Calculated properties

Al2 O6 Sc1 Y1 (space group P-3m1) by MACE-MPA-0 (machine-learned potential) → shear modulus (Hill average) 85.92 GPa, Young's modulus (Hill average) 221.2 GPa, elastic constant C11 252.6 GPa, elastic constant C12 121.0 GPa, elastic constant C13 138.4 GPa, elastic constant C33 263.6 GPa
Ni6Ge2Si (space group P-6) by r2SCAN (remark: doubtful: it includes the strain energy of another functional's geometry) → energy of formation -0.34 eV/atom
As1 In6 P5 (space group C222), -2.4% biaxial strain in the (001) plane, other dimensions held by r2SCAN → energy relative to the unstrained cell 14.63 meV/atom, mean in-plane stress, positive in tension -3.936 GPa
Hf1 O8 Si3 (space group C2/m) by PET-OMat-S (machine-learned potential) → volume 9.1 Å³/atom
Al3 As1 Sb2 (space group P3m1) by PBEsol → volume 27.1 Å³/atom
As2 Ga3 P1 (space group Imm2) by PET-OMAD-S (machine-learned potential) → volume 21.8 Å³/atom
Nb1 Ni9 Zn2 (space group P4/mmm) by rSCAN (remark: doubtful: it includes the strain energy of another functional's geometry) → energy of formation -0.19 eV/atom
Mg4 O8 Si1 Sn1 (space group P3m1) by PBEsol → lowest optical phonon at the zone centre (negative if imaginary) 97.52 cm⁻¹, mean electronic relative permittivity 3.242, long-wavelength refractive index (mean over directions) 1.801, birefringence (extraordinary less ordinary index) 0.064
Ge1 Si1 (space group Cm), at 1.5 GPa by PBEsol → volume 21.1 Å³/atom
Co2 Ni1 Ru1 Si8 (space group C2/m), -2% biaxial strain in the (100) plane by PBEsol → volume 12.9 Å³/atom
Hf3 N8 Zr3 (space group R-3m) by PET-OMat-S (machine-learned potential) → lowest optical phonon at the zone centre (negative if imaginary) 65.03 cm⁻¹
Co1 Ni1 Pt2 Si4 (space group Pm), +2% uniaxial strain along [001] by vdW-DF-C09 → density of states within about 0.2 eV of the Fermi level 0.260 states/eV per atom
Al1 B1 N2 (space group R3m) by LDA → volume 8.0 Å³/atom
Co1 Fe2 Ni1 (space group I-4m2), +1.2% uniaxial strain along [110] by PBEsol → volume 10.9 Å³/atom
Fe4GaS8 (space group F-43m) by PBE (remark: not the ground state) → volume 16.8 Å³/atom
Hg2 S1 Se1 (space group R-3m) by MACE-MPA-0 (machine-learned potential) → bulk modulus 60 GPa
rutile GeO2 (space group P42/mnm) by PBEsol → lowest optical phonon at the zone centre (negative if imaginary) 151.2 cm⁻¹, mean electronic relative permittivity 4.409, long-wavelength refractive index (mean over directions) 2.100; vs measured: electronic permittivity 4.4 (along c), refractive index 2.016 (crystalline, 6-coordinated Ge, at 589 nm, mean over crystal directions if anisotropic)
C2 Si1 Zr1 (space group P3m1), +3% uniaxial strain along [1-100] by r2SCAN → computed smallest direct gap 1.049 eV
In4TeSeS2 (space group P3m1) by PBE+D3(BJ) (remark: without LO-TO splitting) → top optical phonon 256 cm-1
CuAu-ordered Ga₂PAs, -0.8% biaxial strain in the (001) plane by GFN1-xTB (tight binding) → energy relative to the unstrained cell 0.957 meV/atom, mean in-plane stress, positive in tension -0.824 GPa
As2 Cd1 Ga2 (space group Cmmm) by PBEsol (remark: doubtful: it includes the strain energy of another functional's geometry) → energy of formation 0.11 eV/atom
Mo1 S2 Ta1 Te2 (space group P3m1), +2.4% biaxial strain in the (0001) plane by PBE+D3(BJ) → strain normal to the (0001) plane -0.743 %
2H-WSe₂, -1% biaxial strain in the (0001) plane by SevenNet-l3i5+D3(BJ) (machine-learned potential) → energy relative to the unstrained cell 2.746 meV/atom, mean in-plane stress, positive in tension -2.232 GPa
Hf1 O7 Sr3 Ti1 (space group I4mm), -1.2% biaxial strain in the (001) plane by PBEsol → energy relative to the unstrained cell 4.250 meV/atom, mean in-plane stress, positive in tension -4.074 GPa
Cd3ZnS3Se (space group Pm) by PBEsol → energy of formation -0.64 eV/atom
Gd2Co3OsGe4 (space group P-4m2) by PBE+U → volume 16.8 Å³/atom
Ga2 S1 Se1, two-dimensional crystal, +4.5% biaxial strain in its plane by PBE+D3(BJ) (remark: doubtful) → electron affinity 4.41 eV
4H-SiC (space group P63mc), -1.5% biaxial strain in the (0001) plane by PBEsol → energy relative to the unstrained cell 9.059 meV/atom, mean in-plane stress, positive in tension -9.537 GPa
wurtzite CdTe (space group P63mc) by B3LYP → computed band gap 1.89 eV; vs measured: CdTe (P63mc): band gap 1.47 eV (film, UV-Vis absorption)
Ta1 Ti1 W1 (space group Imma) by PBEsol → lowest optical phonon at the zone centre (negative if imaginary) 109.3 cm⁻¹
C1 N1 Zr2 (space group R-3m), -1.5% uniaxial strain along [11-20] by PET-OMAD-S (machine-learned potential) → energy relative to the unstrained cell 3.044 meV/atom, uniaxial stress, positive in tension -5.367 GPa
C2 Si1 Ti1 (space group R3m), +2% uniaxial strain along [0001], other dimensions held by PBE (remark: without LO-TO splitting) → top optical phonon 710 cm-1